How well do first-principles methods describe CePd2As2 (I4/mmm)?

Net moment
- calculated, DFT (r2SCAN): 0.18 μB/atom
- measured: 0.4 μB (saturation moment per atom, tetragonal ThCr2Si2-type, single crystal, in a saturating field, 2 K, isothermal magnetisation)